Calculated properties

Formula; Symmetry; Case; experiment; Method; Theoretical widest gap near the Fermi level [eV]; Theoretical gap between filled and empty levels [eV]
trigonal SrBi2O6; P-31m; -; optical gap = 2.0 eV (diffuse reflectance); HSE06; 2.760; 2.760
ilmenite-type ZnSnO3; R-3; Zn-site Hf (Hf_Zn), 1 in 8; undoped ZnSnO3 (R-3): band gap = 3.7 eV (powder, optical absorption); DD-RSH-CAM; 2.700; 2.496
spinel ZnGa2O4; -; Zn-site Ca (Ca_Zn), 1 in 8; -; r2SCAN0+SOC; 5.529; 5.529
rhombohedral MgPb3Se2Te2; R3m; Se-site Sb (Sb_Se) (next to 3 Mg and 3 Pb), 1 in 8; -; PBEsol; 0.308; 0.000